First-principles data

compound, space group, case, experiment, theory, remark, result
GePtS2Se2, -, "Cl substituting for Se in a sheet, 1 in 12", -, DFT-PBE, doubtful, vacuum work function 4.7 eV
monoclinic Pt1 Se2 Te2 Ti1, "Pm, monoclinic", "two-dimensional structure, N = 2 layers", -, optB88-vdW, -, theoretical band gap E_g 0.0 eV
rhombohedral Bi2 S1 Se1 Te1, "R3m, rhombohedral", "two-dimensional structure, N = 3 layers", -, PBE+D3(BJ), -, theoretical band gap E_g 0.2 eV
rhombohedral ordered Sc0.5Ga0.5N, "R-3m, rhombohedral", -, -, DFT (r2SCAN), -, formation energy from the elements -1.2 eV/atom
Y2CoAgBi2, R3m, "Zr substituting for Y (next to 1 Co), 1 in 8", -, DFT-PBEsol, -, substitutional energy 1.2 eV
(11-20) rhombohedral Al2 C1 S1 surface, "R3m, rhombohedral", film thickness 10.4 Å, -, DFT-PBE, -, CBM depth below vacuum 3.8 eV
AlGaN2, P-4m2, "neutral Al vacancy, 32-atom cell, from the pure elements", -, MACE-MPA-0 (machine-learned potential), "doubtful: the cell, or its vacuum, may be too small for this result", formation energy E_f 8.2 eV
Janus PtSSe, -, "two-dimensional structure, 1 layer thick", -, DFT (r2SCAN), doubtful, CBM depth below vacuum 4.9 eV
ZnGa2S4, I-42m, "(101) surface, 4.6 Å film", -, DFT (r2SCAN), -, theoretical E_g^dir 2.484 eV
delafossite silver aluminate, "R-3m, rhombohedral", -, "optical gap = 3.6 eV (powder, diffuse reflectance)", DFT-PBEsol, -, theoretical band gap E_g 1.4 eV
hexagonal manganese telluride, -, -, "ordered moment = 5 μB (NiAs type, for Mn)", HSEsol, -, largest on-site spin moment 4.451 μB
monoclinic yttrium tantalate, "C2/m, monoclinic", -, "YTaO4 (P2/c): Young's modulus = 182 GPa (film, nanoindentation)", DFT-PBE, -, G_Hill 40.10 GPa; modulus of elasticity (Hill average) 110.3 GPa; ν_H 0.375
cubic strontium titanate, -, "chlorine atom occupying an oxygen lattice site (Cl_O), substituted fraction x = 1/24", "undoped SrTiO3 (Pm-3m): band gap = 3.2 eV (powder, photoelectrochemical photocurrent spectrum)", optB88-vdW, -, theoretical maximum gap around the Fermi energy 1.780 eV; theoretical highest occupied to lowest unoccupied eigenvalue gap 0.000 eV
ordered Al0.75Ga0.25Se, -, two-dimensional structure, -, DFT-PBE, -, lattice parameter a 3.789 Å; b-axis lattice constant 6.563 Å; average nearest-neighbor distance ⟨d_NN⟩ 2.468 Å; vertical height h between the lowest and highest atoms 4.907 Å; mean nearest-neighbour (NN) distance of aluminum for a coordination number of 4 2.494 Å
sinoite (disilicon dinitride oxide), -, "sulfur atom occupying a nitrogen lattice site (S_N), substituted fraction x = 1/16", -, DFT-PBE, -, substitutional energy 4.9 eV
monoclinic As1 In4 N3, "Cm, monoclinic", -, -, LAK, doubtful: it includes the strain energy of another functional's geometry, formation energy from the elements 0.0 eV/atom
(010) monoclinic bismuth antimonide surface, "P2_1/m, monoclinic", film thickness 8.9 Å, -, DFT-PBE, -, theoretical band gap E_g 0.0 eV
trigonal C1 Nb1 Ti1, "P3m1, trigonal", "neutral carbon-site vacancy (V_C), periodic cell with 27 atoms", -, DFT (r2SCAN), -, average DOS within approximately ±0.4 eV of the Fermi level 0.716 states/eV per atom
orthorhombic boron nitride, "Fmm2, orthorhombic", "two-dimensional structure, N = 2 layers", "BN (cubic, F-43m): electron affinity = -0.3 eV", DFT (LDA), -, CBM depth below vacuum 2.1 eV
tetragonal barium titanate, "P4mm, tetragonal", -, volume = 12.86 Å³/atom (diffraction), rigid-ion Morse (force field), doubtful, atomic volume 13 Å3/atom
Si4Ge3C, P3m1, -, -, DFT (LDA), -, ρ_calc 3.974 g/cm3; average nearest-neighbor distance ⟨d_NN⟩ 2.189 Å; lattice parameter a 3.670 Å; cell length c 12.26 Å; mean nearest-neighbour (NN) distance of carbon for a coordination number of 4 2.111 Å; mean nearest-neighbour (NN) distance of germanium for a coordination number of 4 2.322 Å
trigonal ordered CdS0.5Se0.5, "P3m1, trigonal", "chlorine atom occupying a sulfur lattice site (Cl_S), substituted fraction x = 1/9", -, DFT-PBEsol, -, theoretical maximum gap around the Fermi energy 0.503 eV; theoretical highest occupied to lowest unoccupied eigenvalue gap 0.000 eV
hexagonal Ag2 Ga1 In1 O4, "P-6m2, hexagonal", -, -, DFT-PBE, -, lattice parameter a 3.182 Å; cell length c 25.34 Å
(010) orthorhombic C1 Hf1 N2 Ti2 surface, "Imm2, orthorhombic", film thickness 4.3 Å, -, DFT-PBEsol, -, surface energy 1.8 J/m2
orthorhombic Ge2 Hf1 O8 Ti1, "Immm, orthorhombic", "neutral hafnium-on-germanium antisite defect (Hf_Ge), vs. pure elements, 36 atoms/cell", -, LAK, doubtful: it includes the strain energy of another functional's geometry, formation energy E_f -5.5 eV
monoclinic Cd1 Mg3 Te6 Zn2, "Cm, monoclinic", -, -, PET-OMat-S (machine-learned potential), -, formation energy from the elements -0.7 eV/atom
rock-salt lead telluride, -, "neutral lead-site vacancy (V_Pb), periodic cell with 32 atoms", -, r2SCAN+rVV10, "doubtful: the moment doesn't fit the electron count, so bands are partly filled on this k-mesh", net μ_spin per cell 0.665 μB; largest on-site spin moment 0.038 μB
face-centered cubic titanium, -, -, -, DFT-PBE, -, average DOS within approximately ±0.2 eV of the Fermi level 1.648 states/eV per atom; mean Fermi velocity ⟨v_F⟩ 3.542 10⁵ m/s
1T-hafnium disulfide, "P-3m1, trigonal", "phosphorus atom occupying a sulfur lattice site (P_S), doped at 1 in 18, biaxially strained by +1.6% in the (0001) plane", -, DFT-PBE, doubtful: it includes the strain energy of another functional's geometry, substitutional energy 2.7 eV
trigonal scandium oxide, "P-3m1, trigonal", -, Sc2O3 (Ia-3): band gap = 6.3 eV, hybrid DFT (HSE06), -, theoretical E_g^dir 5.704 eV
trigonal Pt3 S2 Se4, "P-3m1, trigonal", "indium atom occupying a platinum lattice site (In_Pt) (next to 6 Se), substituted fraction x = 1/12", -, PET-MAD-S 1.6 (machine-learned potential), doubtful: it includes the strain energy of another functional's geometry, substitutional energy 0.0 eV
corundum-type indium oxide, -, "molybdenum atom occupying an indium lattice site (Mo_In), substituted fraction x = 1/16", -, DFT-PBEsol, "doubtful: the moment doesn't fit the electron count, so bands are partly filled on this k-mesh", net μ_spin per cell 2.482 μB; largest on-site spin moment 1.205 μB